{"formula": "GaAl4Sb5", "sg": "Imm2", "xc": "AMSET (on r²SCAN's bands)", "mobility of electrons in the cell [cm²/(V s)]": 893.4, "mobility of holes in the cell [cm²/(V s)]": 624.4}
{"formula": "monoclinic Rb3BAs2", "sg": "C2/c, no. 15", "case": "(001) face", "xc": "r²SCAN", "surface energy [J/m²]": 0.24}
{"formula": "CrB-type VB", "case": "(111) face", "xc": "r²SCAN", "surface energy [J/m²]": 3.50}
{"formula": "LaRhGe", "sg": "P21/c", "xc": "r²SCAN", "shear modulus [GPa]": 24, "Young's modulus [GPa]": 65}
{"formula": "orthorhombic BaCaPb", "sg": "Pnma, no. 62", "xc": "r²SCAN", "formation energy [eV per atom]": -0.79}
{"formula": "monoclinic Fe3Ga4", "sg": "C2/m, no. 12", "xc": "r²SCAN", "shear modulus [GPa]": 66, "Young's modulus [GPa]": 169}
{"formula": "monoclinic Mg2BN2Cl", "sg": "C2/c, no. 15", "xc": "HSE06", "calculated least direct gap [eV]": 5.22}
{"formula": "tetragonal Ta2CrB2", "sg": "P4/mbm, no. 127", "case": "(310) face, spin-paired calculation", "xc": "PBEsol", "work function [eV]": 4.51}
{"formula": "orthorhombic MgPd8Sn2", "sg": "Immm, no. 71", "xc": "r²SCAN", "density [g/cm³]": 10.19, "energy above competing phases [meV/atom]": 38, "cohesive energy [eV/atom]": 4.22, "states at Fermi level [per eV per atom]": 0.32}
{"formula": "monoclinic SiSe2", "sg": "P21/c, no. 14", "xc": "r²SCAN+rVV10", "calculated band gap [eV]": 2.64, "lab value": "SiSe2 (phase not stated): band gap = 2.4 eV"}
{"formula": "monoclinic GeV3O9", "sg": "Cc, no. 9", "xc": "r²SCAN+U", "bulk modulus [GPa]": 51}
{"formula": "tetragonal Ti3Zn2Ga", "sg": "P4/mmm, no. 123", "xc": "r²SCAN", "remark": "the magnetic order is undecided", "largest atomic moment [μB]": 0.73, "magnetisation [T]": 0.00, "size of the spin polarisation at Fermi level [%]": 0.00, "lead of parallel spins over the best other order [meV per magnetic atom]": -4}
{"formula": "cubic ordered AlAs0.75P0.25", "sg": "P-43m, no. 215", "xc": "r²SCAN", "calculated band gap [eV]": 1.70}
{"formula": "tetragonal GdMgSn", "sg": "I4/mmm, no. 139", "case": "(001) face", "xc": "r²SCAN", "surface energy [J/m²]": 0.77}
{"formula": "InAsO3", "sg": "R3m", "case": "(11-23) surface", "xc": "r²SCAN", "remark": "may be polar", "surface energy [J/m²]": 0.80}
{"formula": "ilmenite-type ZnGeO3", "xc": "the RPA on formation and cohesion (on r²SCAN's orbitals)", "cohesive energy by the RPA [eV per atom]": 4.31, "formation energy by the RPA [eV per atom]": -1.84}
{"formula": "hexagonal LiHo3GeS7", "sg": "P63, no. 173", "case": "(20-21) face", "xc": "r²SCAN", "surface energy [J/m²]": 0.72}
{"formula": "orthorhombic RbCu2Br3", "sg": "Cmcm, no. 63", "xc": "r²SCAN+rVV10", "density [g/cm³]": 4.62, "energy above competing phases [meV/atom]": 5, "cohesive energy [eV/atom]": 3.15}
{"formula": "rhombohedral Mn6Co6Ga3Ge", "sg": "R3m, no. 160", "xc": "r²SCAN", "density [g/cm³]": 8.30, "energy above competing phases [meV/atom]": 28, "cohesive energy [eV/atom]": 4.00, "states at Fermi level [per eV per atom]": 0.34}
{"formula": "trigonal ordered K1.5Na0.5PO3F", "sg": "P-3m1, no. 164", "case": "(11-20) face", "xc": "r²SCAN", "surface energy [J/m²]": 0.43}
{"formula": "Cu6FeO8", "sg": "Fm-3m", "case": "double counting: following, kelvin: 600", "xc": "PBEsol+DMFT at 600 K", "magnetic ions' share of the states at the poorer edge of the gap by DMFT, taken as 0 if there is no gap or a wide band sets it [%]": 0.00}
{"formula": "SrAl2Sb2O7", "sg": "R-3", "xc": "derived from diffusion Monte Carlo on cohesion (with LDA's fixed nodes) and from the RPA on formation and cohesion (on r²SCAN's orbitals)", "shortfall of the RPA's cohesive energy [eV per atom]": 0.21}
{"formula": "rhombohedral BiFeO3", "sg": "R3c, no. 161", "xc": "HSE06", "volume [Å³ per atom]": 12.6, "lab value": "volume = 12.48 Å³/atom (diffraction)"}
{"formula": "tetragonal CuGaSnS4", "sg": "I-4, no. 82", "xc": "r²SCAN+rVV10", "formation energy [eV per atom]": -0.59}